1. titanium monoaluminide (TiAl) (P-6m2), +0.8% (11-20) biaxial strain: DFT-PBE (remark: without LO-TO splitting) highest optical phonon frequency at Γ 328 1/cm
2. sodium metastannate (Na2SnO3) (Cmcm): MACE-MPA-0 (machine-learned potential) (remark: without LO-TO splitting) highest optical phonon frequency at Γ 642 1/cm
3. monoclinic tungstic oxide (P21/c): DFT-r2SCAN (remark: doubtful) directionally averaged hole effective mass (harmonic mean) 1.875 m0
4. SnAg2Au3 (C2/m), +2.4% (001) biaxial strain: TPSS N(E) within ~0.2 eV of E_F 0.263 states/eV per atom
5. ScBiTa2O4S4, sheet: WC (remark: doubtful) conduction band minimum below the vacuum level 3.6 eV
6. BeSnCTe (I212121), at 4.5 GPa: DFT-PBEsol V/N 18 Å³ per atom
7. SnSiO4 (P21): DFT-PBE V/N 19 Å³ per atom
8. Sn4AgAuCu4 (Pm): DFT (LDA) V/N 18 Å³ per atom
9. Ni3Pd3CoMn (P4mm): PET-OMat-S (machine-learned potential) incompressibility 153 GPa
10. CoW2Si (F-43m): DFT-r2SCAN N(E) within ~0.2 eV of E_F 0.390 states/eV per atom, average band velocity magnitude at E_F 4.373 10⁵ m/s, electron spin polarization in an energy window around E_F 64.57 %, highest spin magnetic moment among all atomic sites 1.199 μ_B
11. GaAl2P2As (Imm2): PET-OMat-S (machine-learned potential) V/N 22 Å³ per atom
12. Hf2ScKO6 (Amm2): MACE-MPA-0+D3(BJ) (machine-learned potential) V/N 14 Å³ per atom
13. B2 AuLu, -3% biaxial (111) strain at constant perpendicular cell length: DFT-r2SCAN theoretical energy gap 0.0 eV [observed: unstrained AuLu (CsCl type, Pm-3m): band gap 0 eV (a metal, no gap)]
14. W4Mo3N7 (P-6m2), -2.4% biaxial strain in the (11-20) plane: DFT-PBE N(E) within ~0.4 eV of E_F 0.533 states/eV per atom
15. Ti2HfBa3O9 (Amm2): optB88-vdW m_e* 0.85 m0
16. zinc-blende aluminium phosphide (F-43m), +2.25% (001) biaxial strain: DFT-PBE softest optical mode frequency at q = 0 (negative if unstable) 412.9 1/cm, mean clamped-ion dielectric constant 8.202, n_∞ (orientational average) 2.864, optical birefringence (extraordinary minus ordinary) -0.040 [observed: unstrained AlP (zinc-blende, F-43m): electronic permittivity 7.5; unstrained AlP (zincblende, F-43m): refractive index 3 (298 K)]
17. Bi3Ca (Pm-3m): DFT-PBEsol incompressibility 51 GPa
18. AlAgCoTi (P4mm), -3.6% (001) biaxial strain: DFT-PBEsol V/N 14 Å³ per atom
19. cubic potassium silicofluoride, +2% (001) biaxial strain: DFT-PBE static dielectric constant ε_0 7
20. Sn2GeTe3 (P-3m1): vdW-DF-cx theoretical E_g (direct) 0.198 eV
21. manganese diboride (MnB2) (P6/mmm), +1.5% (0001) biaxial strain: AM05 V/N 8 Å³ per atom [observed: unstrained MnB2 (P6/mmm): volume 7.92 Å³/atom (diffraction)]
22. Bi2S3, sheet, +2% biaxial strain in its plane: PBEsol+D3(BJ) m_e* 0.24 m0
23. ZnCuS2 (Pmc21), uniaxial strain ε = -2.25% along [100]: DFT-PBE N(E) within ~0.2 eV of E_F 0.633 states/eV per atom, strain-induced change in total energy 1.940 meV/atom, applied uniaxial stress (σ > 0 for tension) -1.468 GPa
24. SiGe3O8 (C2), under uniaxial strain of +3% in the [100] direction, other dimensions fixed: DFT-r2SCAN directionally averaged hole effective mass (harmonic mean) 2.818 m0, strain-induced change in total energy 1.777 meV/atom, applied uniaxial stress (σ > 0 for tension) 1.312 GPa